We ran rVV10 on C₆H₁₆O₁₄ [P1̄] (at 4 GPa) and found that its mean atomic volume is 6.7 Å³ per atom. In experiments on C6H16O14 (P-1) at ambient pressure, the volume is 7.50 Å³/atom (295 K, diffraction). We ran HSE on SrCaO₄ [C2] and found that its calculated band gap is 5.12 eV. When Pb2ZrTiO6 [Fm-3m] is calculated with MACE-MPA-0+D3(BJ) (machine-learned potential) (remark: without LO-TO splitting), the ω_max(Γ) is 803 1/cm. When NiCdF₆ [R3̄] (-1% uniaxial strain along [0001]) is calculated with MN12-SX, the calculated band gap is 4.36 eV. When ZrMoN₂ [P3m1] is calculated with r²SCAN, the average DOS within approximately ±0.4 eV of the Fermi level is 0.552 states/eV per atom. We ran PBE0 on La₂O₃ (lanthanum sesquioxide) [Pnma] (+1% biaxial strain in the (100) plane) and found that its calculated lowest direct band-gap energy E_dir is 4.815 eV. In the lab, La2O3 (C-form, Ia-3) shows an optical gap of 5.6 eV (film, onset of strong absorption, UV absorption edge). When Ga₄AlAs₅ [I4̄] is calculated with r²SCAN, the frequency of the lowest Γ-point optical mode (negative values denote imaginary frequencies) is 95.71 1/cm. We ran OFR2 on MnCo₂Al [P4/mmm] (remark: doubtful: it includes the strain energy of another functional's geometry) and found that its formation energy from the elements is -0.38 eV atom⁻¹. Measurements on MnCo2Al (alloy, Pm-3m) find a formation enthalpy of -110.4 kJ/mol (298 K, high-temperature direct synthesis calorimetry). We ran GGA-PBEsol on BaSrZr₂O₆ [Fm3̄m] (remark: doubtful: the cells may differ in a second way, such as a distortion that only some of them made, so their differences needn't come from the stated change) and found that its energy difference ΔE with respect to the Amm2 ordered configuration is 3.164 meV/atom. We ran DFT-LDA on Ce₂HfO₆ [P3̄m1] (-1% uniaxial strain along [0001]) and found that its mean atomic volume is 12.0 Å³ per atom. When Ag2AuIn4 [C2/m] is calculated with optB88-vdW, the average DOS within approximately ±0.2 eV of the Fermi level is 0.404 states/eV per atom. We ran GGA-PBEsol on Mg₃CrO₆ [R3] and found that its elastic tensor component C13 is 66.63 GPa, its elastic tensor component C33 is 211.0 GPa, its elastic tensor component C44 is 38.90 GPa, its Poisson's ratio (Voigt–Reuss–Hill average) is 0.310, its longitudinal wave speed c_L in a polycrystal is 7.348 km/s and its transverse sound velocity v_t of the polycrystalline aggregate is 3.853 km/s.